Simulation summary

monoclinic Zn<sub>2</sub>HgN<sub>6</sub>F<sub>6</sub> (C2/m, #12) by r²SCAN+rVV10 (remark: doubtful: two programs disagree under rVV10) => unit-cell edge length c 7.728 Å
W2MnPtNi2 (P4mm), -1.6% biaxial strain in the (100) plane by PBEsol => unit-cell edge length c 11.05 Å, density 15.78 g/cm^3, average nearest-neighbor distance ⟨d<sub>NN</sub>⟩ 2.588 Å, shortest Ni–X distance (X in the first shell) 2.572 Å, longest center-to-vertex distance in the Ni coordination polyhedron 2.683 Å, strain along the (100) plane normal 1.217 %
tetragonal Fe<sub>5</sub>PtPd<sub>3</sub>Ni (P4mm, #99), biaxial ε<sub>∥</sub> = -0.5%, (100) plane by PBEsol => unit-cell edge length c 18.16 Å, density 11.16 g/cm^3, average nearest-neighbor distance ⟨d<sub>NN</sub>⟩ 2.585 Å, shortest Pd–X distance (X in the first shell) 2.631 Å, longest center-to-vertex distance in the Pd coordination polyhedron 2.653 Å, strain along the (100) plane normal 0.307 %
tetragonal Nb<sub>5</sub>Se<sub>4</sub> (I4/m, #87), -0.75% strain applied along the [100] axis by r²SCAN => unit-cell edge length c 3.452 Å, density 7.612 g/cm^3, average nearest-neighbor distance ⟨d<sub>NN</sub>⟩ 2.637 Å, shortest Nb–X distance (X in the first shell) 2.603 Å, longest center-to-vertex distance in the Nb coordination polyhedron 2.884 Å, average strain perpendicular to the loading direction 0.298 % [observed: unstrained Nb5Se4 (Ti5Te4 type, I4/m): a = 9.871, c = 3.453 Å]
IrPdNi₄Ge₄Si₂ (I4mm, tetragonal), under biaxial strain of +2.4% in the (100) plane by r²SCAN => unit-cell edge length c 11.72 Å, density 8.619 g/cm^3, average nearest-neighbor distance ⟨d<sub>NN</sub>⟩ 2.389 Å, shortest Si–X distance (X in the first shell) 2.312 Å, longest center-to-vertex distance in the Si coordination polyhedron 2.762 Å, strain along the (100) plane normal -2.248 %
tetragonal CrN (I4/mmm, #139), -2% strain applied along the [100] axis by PBEsol => unit-cell edge length c 4.064 Å, density 6.550 g/cm^3, average nearest-neighbor distance ⟨d<sub>NN</sub>⟩ 2.030 Å, shortest Cr–X distance (X in the first shell) 2.030 Å, longest center-to-vertex distance in the Cr coordination polyhedron 2.032 Å, average strain perpendicular to the loading direction 0.575 % [observed: unstrained CrN (fcc, Fm-3m): density = 6.14 g/cm³]
tetragonal Co<sub>4</sub>AgRu<sub>5</sub> (P4/mmm, #123), -2% strain applied along the [100] axis by PBEsol => unit-cell edge length c 18.65 Å, density 11.44 g/cm^3, average nearest-neighbor distance ⟨d<sub>NN</sub>⟩ 2.520 Å, shortest Ag–X distance (X in the first shell) 2.541 Å, longest center-to-vertex distance in the Ag coordination polyhedron 2.876 Å, average strain perpendicular to the loading direction 0.614 %
CuBS2 (I-42d), +0.8% biaxial strain in the (100) plane by HSE06 => unit-cell edge length c 9.020 Å, density 4.037 g/cm^3, average nearest-neighbor distance ⟨d<sub>NN</sub>⟩ 2.030 Å, shortest S–X distance (X in the first shell) 1.940 Å, longest center-to-vertex distance in the S coordination polyhedron 1.946 Å, strain along the (100) plane normal -0.761 % [observed: unstrained CuBS2 (I-42d): a = 5.044, c = 8.947 Å (powder X-ray diffraction)]
hcp Mg (P63/mmc), +2% biaxial strain in the (0001) plane by r²SCAN (remark: doubtful: the k-mesh, or the interpolation on it, may be too coarse) => unit-cell edge length c 5.111 Å, density 1.743 g/cm^3, average nearest-neighbor distance ⟨d<sub>NN</sub>⟩ 3.165 Å, shortest Mg–X distance (X in the first shell) 3.165 Å, strain along the (0001) plane normal -0.727 % [observed: unstrained Mg (HCP, P63/mmc): density = 1.74 g/cm³ (298 K); unstrained Mg (hcp, P63/mmc): a = 3.209, c = 5.213 Å (293 K)]
trigonal BiOF (P3m1, #156) by r²SCAN+D3(BJ) (remark: doubtful: two programs disagree under rev-vdW-DF2) => unit-cell edge length c 4.196 Å
orthorhombic C<sub>5</sub>H<sub>12</sub>Cl<sub>2</sub>N<sub>2</sub>Pd (P2<sub>1</sub>2<sub>1</sub>2<sub>1</sub>, #19), P = 4.5 GPa by r²SCAN+rVV10 (remark: doubtful: two programs disagree under rVV10) => unit-cell edge length c 11.51 Å [observed: C5H12Cl2N2Pd (P212121): a = 7.213, b = 10.595, c = 11.664 Å (150 K, diffraction, on the paper's own axes)]
tetragonal Ti<sub>4</sub>VIn<sub>3</sub> (I4/mmm, #139), +1% strain applied along the [100] axis by r²SCAN => unit-cell edge length c 13.47 Å, density 6.795 g/cm^3, average nearest-neighbor distance ⟨d<sub>NN</sub>⟩ 2.806 Å, shortest Ti–X distance (X in the first shell) 2.786 Å, longest center-to-vertex distance in the Ti coordination polyhedron 3.263 Å, average strain perpendicular to the loading direction -0.365 %
tetragonal PtS (P4<sub>2</sub>/m, #84), biaxial ε<sub>∥</sub> = +2%, (100) plane by HSE06 => unit-cell edge length c 6.725 Å, density 10.87 g/cm^3, average nearest-neighbor distance ⟨d<sub>NN</sub>⟩ 2.329 Å, shortest Pt–X distance (X in the first shell) 2.310 Å, longest center-to-vertex distance in the Pt coordination polyhedron 2.375 Å, strain along the (100) plane normal -2.012 % [observed: unstrained PtS (tetragonal, P42/mmc): density = 10.25 g/cm³ (298 K)]
rhombohedral NaLiGe<sub>2</sub>Cl<sub>6</sub> (R3, #146) by PBEsol (remark: doubtful) => unit-cell edge length c 18.79 Å
hexagonal MnTe (P6<sub>3</sub>/mmc, #194) by PBEsol (remark: doubtful) => unit-cell edge length c 6.238 Å [observed: a = 4.13, c = 6.672 Å (α, NiAs type, 175 K)]
NiAu3In (I4mm), -2% biaxial strain in the (100) plane by r²SCAN => unit-cell edge length c 16.91 Å, density 15.01 g/cm^3, average nearest-neighbor distance ⟨d<sub>NN</sub>⟩ 2.755 Å, shortest Au–X distance (X in the first shell) 2.648 Å, longest center-to-vertex distance in the Au coordination polyhedron 3.261 Å, strain along the (100) plane normal 4.192 %
C14 TaCo<sub>2</sub>, biaxial ε<sub>∥</sub> = +2.4%, (10-10) plane by r²SCAN => unit-cell edge length c 7.891 Å, density 13.01 g/cm^3, average nearest-neighbor distance ⟨d<sub>NN</sub>⟩ 2.470 Å, shortest Co–X distance (X in the first shell) 2.329 Å, longest center-to-vertex distance in the Co coordination polyhedron 2.416 Å, strain along the (10-10) plane normal -1.778 % [observed: unstrained TaCo2 (α, MgZn2 type, P63/mmc): a = 4.797, c = 7.827 Å (X-ray diffraction), density = 12.73 g/cm³ (X-ray density, X-ray diffraction)]
rhombohedral Ga<sub>6</sub>AlAs<sub>6</sub>Sb (R3m, #160), biaxial ε<sub>∥</sub> = +3%, (11-20) plane by r²SCAN => unit-cell edge length c 71.66 Å, density 4.881 g/cm^3, average nearest-neighbor distance ⟨d<sub>NN</sub>⟩ 2.499 Å, shortest Ga–X distance (X in the first shell) 2.492 Å, longest center-to-vertex distance in the Ga coordination polyhedron 2.720 Å, strain along the (11-20) plane normal -1.377 %
tetragonal Au<sub>5</sub>Pd<sub>2</sub>Zn (I4/mmm, #139) by r²SCAN (remark: doubtful) => unit-cell edge length c 15.45 Å
rhombohedral MgPb<sub>3</sub>Se<sub>2</sub>Te<sub>2</sub> (R3m, #160), biaxial ε<sub>∥</sub> = -1%, (10-10) plane by HSE06 => unit-cell edge length c 42.82 Å, density 7.494 g/cm^3, average nearest-neighbor distance ⟨d<sub>NN</sub>⟩ 3.009 Å, shortest Pb–X distance (X in the first shell) 3.027 Å, longest center-to-vertex distance in the Pb coordination polyhedron 3.237 Å, strain along the (10-10) plane normal 0.928 %
monoclinic C<sub>2</sub>H<sub>6</sub>O<sub>6</sub> (P2<sub>1</sub>/c, #14), P = 1.5 GPa by HSE06+D3 => unit-cell edge length c 11.51 Å, density 1.930 g/cm^3, average nearest-neighbor distance ⟨d<sub>NN</sub>⟩ 1.118 Å, shortest O–X distance (X in the first shell) 1.003 Å, longest center-to-vertex distance in the O coordination polyhedron 1.367 Å [observed: C2H6O6 (P21/c): a = 6.121, c = 11.89 Å (298 K, powder X-ray diffraction, on the paper's own axes)]
trigonal Sn<sub>2</sub>PtTe<sub>6</sub> (P-3m1, #164), biaxial ε<sub>∥</sub> = -3.6%, (10-10) plane by r²SCAN+rVV10 => unit-cell edge length c 17.58 Å, density 7.786 g/cm^3, average nearest-neighbor distance ⟨d<sub>NN</sub>⟩ 2.859 Å, shortest Te–X distance (X in the first shell) 2.690 Å, longest center-to-vertex distance in the Te coordination polyhedron 3.507 Å, strain along the (10-10) plane normal 2.825 %
hexagonal ScCuPb (P-62m, #189), biaxial ε<sub>∥</sub> = -1.6%, (10-10) plane by r²SCAN => unit-cell edge length c 4.308 Å, density 8.909 g/cm^3, average nearest-neighbor distance ⟨d<sub>NN</sub>⟩ 2.773 Å, shortest Pb–X distance (X in the first shell) 2.682 Å, longest center-to-vertex distance in the Pb coordination polyhedron 2.959 Å, strain along the (10-10) plane normal 1.559 %
tetragonal La<sub>2</sub>MnZnAs<sub>2</sub>S<sub>2</sub> (P-4m2, #115), biaxial ε<sub>∥</sub> = -0.5%, (100) plane by PBEsol => unit-cell edge length c 8.895 Å, density 5.807 g/cm^3, average nearest-neighbor distance ⟨d<sub>NN</sub>⟩ 2.652 Å, shortest La–X distance (X in the first shell) 2.739 Å, longest center-to-vertex distance in the La coordination polyhedron 2.741 Å, strain along the (100) plane normal 0.486 %